PW91 gives the (11-20) surface of CdZnSSe (P3m1) (6.2 Å film) a computed smallest direct gap of 2.041 eV. In experiments on Cd0.5Zn0.5S0.5Se0.5 (wurtzite, P63mc), the band gap is 2.45 eV (film, 300 K, optical transmission).
HSEsol gives the (112̄0) face of rhombohedral BiSb (bismuth antimonide) (R3m) (11.1 Å film) (remark: doubtful: the step to a band edge, which was taken from another method's bands, may not hold here) a computed smallest direct gap of 0.402 eV.
DFT (PBEsol) predicts that tetragonal AgBrCl₃Li₃ (I4mm) has a computed smallest direct gap of 3.274 eV.
HSE06@PBE gives the (001) surface of YNbO4 (P2/c) (5.3 Å film) a computed smallest direct gap of 6.076 eV. In experiments on bulk YNbO4 (monoclinic fergusonite, C2/c), the band gap is 4.55 eV (powder, UV-vis diffuse reflectance).
DFT-LDA gives the rhombohedral GaO₄ScZn(112̄0) surface (R3m) (6.5 Å film) a computed smallest direct gap of 2.831 eV.
DFT (PBE) predicts that the wurtzite lithium chloride(101̄0) surface (3.4 Å film) has a computed smallest direct gap of 6.051 eV. In experiments on bulk LiCl (Fm-3m), the band gap is 9.5 eV (approximate, exciton absorption not clearly separated, optical absorption).
DFT (PBEsol) gives the orthorhombic disilver selenide(1 0 0) surface (9.0 Å film) a computed smallest direct gap of 1.301 eV. In the lab, bulk Ag2Se (P212121) shows a band gap of 0.07 eV (approximate).
HSE06@PBE predicts that the (010) surface of Cd3SSeTe (Imm2) (4.4 Å film) has a computed smallest direct gap of 2.347 eV.
RPBE+D3 predicts that the monoclinic Au₄F₃N₃(1 0 0) surface (C2) (9.0 Å film) has a computed smallest direct gap of 0.376 eV.
RPBE+D3(BJ) predicts that the (11-20) surface of Hg2SeTe (P3m1) (4.4 Å film) has a computed smallest direct gap of 1.920 eV.
HSE06 hybrid DFT gives the rhombohedral AsBeK₄P(112̄0) surface (R3m) (14.2 Å film) a computed smallest direct gap of 0.956 eV.
DFT (PBE) gives the orthorhombic Ge₂N₃Na(1 1 0) surface (Cmc2₁) (10.1 Å film) a computed smallest direct gap of 2.106 eV.
r2SCAN meta-GGA predicts that the trirutile magnesium antimonate(1 0 0) surface (4.7 Å film) has a computed smallest direct gap of 2.280 eV. In the lab, bulk MgSb2O6 (P42/mnm) shows an optical gap of 4.05 eV (the middle of three measurements from 3.86 to 4.3 eV, at an unstated temperature).
HSE06@PBE gives an ultrathin sheet of monoclinic indium(II) selenide (C2/m) (1 layer) a computed smallest direct gap of 2.673 eV. In experiments on bulk InSe (layered), the smallest direct gap is 1.42 eV (optical).
WC gives the (1 0 0) face of rutile (titanium(IV) oxide) (9.2 Å film) a computed smallest direct gap of 2.389 eV. In experiments on bulk TiO2 (rutile, P42/mnm), the smallest direct gap is 3.2 eV.
HSE06 hybrid DFT predicts that the (1 1 0) face of cubic CdO (cadmium monoxide) (F4̄3m) (5.5 Å film) has a computed smallest direct gap of 1.942 eV. Experimentally, bulk CdO (Fm-3m) has a smallest direct gap of 2.3 eV (approximate).
DFT (PBEsol) gives the rhombohedral AgCl₂Li(112̄0) surface (R3̄m) (3.7 Å film) a computed smallest direct gap of 4.008 eV.
rSCAN gives the orthorhombic ordered Ga₀.₆Al₀.₄As₀.₂Sb₀.₈(1 0 0) surface (Imm2) (8.6 Å film) a computed smallest direct gap of 0.732 eV.
rev-vdW-DF2 gives monoclinic ordered Sn₀.₅Ge₀.₅SSe (C2/m) (remark: doubtful: the gap is so narrow that the bands may be crossed or inverted) a computed smallest direct gap of 0.414 eV.
HSE06 hybrid DFT predicts that the (1 1 0) face of cubic MgTe (magnesium telluride) (F4̄3m) (20.7 Å film) has a computed smallest direct gap of 3.192 eV. Measurements on bulk MgTe (zincblende, F-43m) find a band gap of 3.4 eV (direct, low temperature).
DFT-LDA gives the (10-10) surface of wurtzite ZnSe (P63mc) (10.5 Å film) a computed smallest direct gap of 1.559 eV. In experiments on bulk ZnSe (wurtzite, P63mc), the band gap is 2.8 eV.
PBE+D3(BJ) predicts that an ultrathin sheet of orthorhombic MgO₄Sn₃ (Amm2) (2 layers) has a computed smallest direct gap of 1.865 eV.
PBE0@PBE gives the α-cristobalite silicon(IV) oxide(0 0 1) surface (5.3 Å film) a computed smallest direct gap of 6.019 eV. In experiments on bulk SiO2 (P42/mnm), the optical gap is 8.75 eV (single crystal, 290 K, optical absorption threshold).
HSE06@PBE predicts that the (11-20) surface of Ca2NCl (R-3m) (9.0 Å film) has a computed smallest direct gap of 2.044 eV.
HSE03 gives a slab model of the (0001) surface of BiRb₃ (about 12 Å thick, with K for the outermost Rb) a computed smallest direct gap of 0.467 eV.
DFT-LDA predicts that the CuPt-ordered GaAs₀.₅Sb₀.₅(112̄0) surface (4.2 Å film) has a computed smallest direct gap of 1.436 eV. Experiment gives bulk GaAs0.5Sb0.5 (alloy, F-43m) a band gap of 0.81 eV.
DFT-LDA predicts that an ultrathin sheet of monoclinic ordered GeS₀.₅Se₀.₅ (P2₁/m) (1 layer) has a computed smallest direct gap of 1.315 eV. In experiments on bulk GeS0.5Se0.5 (alloy, Pnma), the smallest direct gap is 1.38 eV (polarised absorption and photoreflectance).
HSE06 hybrid DFT gives the tetragonal Ba₂S₃(1 1 0) surface (I4₁md) (4.2 Å film) a computed smallest direct gap of 2.804 eV.
HSE06@PBE predicts that the (11-20) surface of CdHgS2 (P3m1) (6.3 Å film) has a computed smallest direct gap of 2.481 eV.
HSE06 hybrid DFT gives α-quartz GeO2 (P3121) a computed smallest direct gap of 5.342 eV. As measured, it has a band gap of 6.6 eV (hexagonal, quartz type).
DFT (PBE) gives the (001) surface of Mg2ZnO3 (Immm) (4.5 Å film) a computed smallest direct gap of 0.415 eV.
rev-vdW-DF2 predicts that the (1 0 0) face of tetragonal ZnSb₂O₆ (zinc antimonate) (P4₂/mnm) (9.4 Å film) has a computed smallest direct gap of 1.375 eV. When ZnSb2O6 (P42/mnm) is measured, the optical gap is 3.38 eV (the weak onset of a forbidden direct transition, at an unstated temperature, from a Tauc plot, on a single crystal).